Compound; Space group; System; Theory; Mean atomic volume [Å³ per atom]; lab value
NaFeSe2; Pna21, orthorhombic; -; r2SCAN; 26; -
LuGaBr; P-3m1, trigonal; -; r²SCAN+rVV10; 24; -
zircon-type lutetium orthovanadate; -; -; r2SCAN; 13; volume 12.80 Å³/atom (298 K, diffraction)
RhCu3Al4; Im-3m; -; r2SCAN; 13; -
Ba2HfF8; Pnma; -; HSE06; 15; -
Ag2GeS3; Cc, monoclinic; -; HSE06; 23; Ag2GeS3 (Cmc21): volume 22.06 Å³/atom (diffraction)
Li2Cu2HfS4; P222; -; PBE; 20; -
MnBeSi; Imm2, orthorhombic; without spin polarization; r2SCAN; 10; -
LuCuZn3Te5; P3m1, trigonal; -; r2SCAN; 28; -
HgSi2O4Cl2; P-1, triclinic; -; r²SCAN+rVV10; 18; -
(Se5S3)(Br2)2; Cm, monoclinic; -; r²SCAN+D4; 33; -
Al3RhO6; R-3, rhombohedral; -; r²SCAN+rVV10; 9; -
NaCrVF6; P-31c, trigonal; -; PBE; 12; -
B1 barium sulfide; -; -; PBE; 33; volume 32.58 Å³/atom (diffraction)
CsFe3(SeO3)2F6; P-3m1; -; r²SCAN+U; 15; -
LiF3; I-4m2; no spin; PBE; 15; -